SevenNet-l3i5 (machine-learned potential) run on Al7P3As4 (No. 5) finished: volume = 22 Å3/atom
PET-OMAD-S (machine-learned potential) run on open-framework Si (Si24) finished: volume = 22 Å3/atom [measured: Si (Fd-3m): volume 20.02 Å³/atom (300 K, diffraction)]
DFT-PBE run on CdNiSi2O6 (No. 15) finished: volume = 11 Å3/atom
DFT (LDA) run on Ba4HfZr3O12 (No. 229), (001) biaxial strain, ε = +1% finished: volume = 15 Å3/atom
DFT-PBE run on sulvanite Cu3NbS4 (P-43m) finished: volume = 21 Å3/atom [measured: volume 20.80 Å³/atom (294 K, diffraction)]
DFT-PBE run on NiZrF6 (No. 225) finished: volume = 16 Å3/atom
MACE-MPA-0 (machine-learned potential) run on WMoGeSi3 (No. 99), (001) biaxial strain, ε = +2% finished: volume = 14 Å3/atom
DFT-PBE run on WS3 (No. 113) finished: volume = 39 Å3/atom
DFT-PBEsol run on SrMoN2 (No. 129), under 20 GPa finished: volume = 13 Å3/atom
DFT-PBE run on Hf3TiVN5 (Imm2) (remark: doubtful) finished: volume = 11 Å3/atom
PET-MAD-S 1.6 (machine-learned potential) run on ZrNiAl (P-62m), -1.5% biaxial strain in the (0001) plane finished: volume = 16 Å3/atom
PET-MAD-S 1.6 (machine-learned potential) run on InGaAs2 (No. 156), (11-20) biaxial strain, ε = -1.5% finished: volume = 25 Å3/atom
PBE+U run on BaYCrO4 (Pnma) finished: volume = 14 Å3/atom
CHGNet 0.3.0 (machine-learned potential) run on ScInO3 (P63/mmc) finished: volume = 13 Å3/atom
DFT-PBE run on AgZn3 (No. 187), (0001) biaxial strain, ε = +3.6% finished: volume = 16 Å3/atom
MACE-MPA-0 (machine-learned potential) run on CdZnO2 (No. 187) finished: volume = 14 Å3/atom
DFT-r2SCAN run on ZrWC (No. 156) finished: volume = 14 Å3/atom
PET-OMat-S (machine-learned potential) run on TiTa2CN2 (No. 187) finished: volume = 11 Å3/atom
MACE-MPA-0 (machine-learned potential) run on Cd5ZnO6 (No. 164) finished: volume = 13 Å3/atom
DFT-PBE run on Au2SiP2 (No. 63), under 4.5 GPa finished: volume = 19 Å3/atom
MACE-MPA-0 (machine-learned potential) run on CrNbN2 (No. 166) finished: volume = 10 Å3/atom
PET-OMAD-S (machine-learned potential) run on CdAgPO4 (Cmcm), -1.5% biaxial strain in the (001) plane finished: volume = 12 Å3/atom
DFT-r2SCAN run on In2BAlN4 (No. 82) finished: volume = 11 Å3/atom
r2SCAN+D4 run on ZnTe (No. 216) finished: volume = 28 Å3/atom [measured: volume 28.22 Å³/atom (diffraction)]
PET-MAD-S 1.6+D3(BJ) (machine-learned potential) run on LiGaSTe (No. 160) finished: volume = 24 Å3/atom
EAM (force field) run on Fe2PtNi (No. 25) finished: volume = 12 Å3/atom
DFT-PBE run on PdAg3 (No. 65) finished: volume = 17 Å3/atom
DFT-PBEsol run on Pb3Ti2SnO9 (No. 6) finished: volume = 13 Å3/atom
PET-OMat-S (machine-learned potential) run on Sn2HfGeN4 (Cm), +1.5% uniaxial strain along [100] finished: volume = 16 Å3/atom
PBE+D3(BJ) run on Mo4S5Se3 (No. 8), (100) biaxial strain, ε = -2.4% finished: volume = 17 Å3/atom
DFT (LDA) run on AgMg2GaSe4 (No. 31), (010) biaxial strain, ε = +3.6% finished: volume = 26 Å3/atom
DFT-PBE run on rock-salt MgS (No. 225) finished: volume = 18 Å3/atom [measured: volume 17.61 Å³/atom (diffraction)]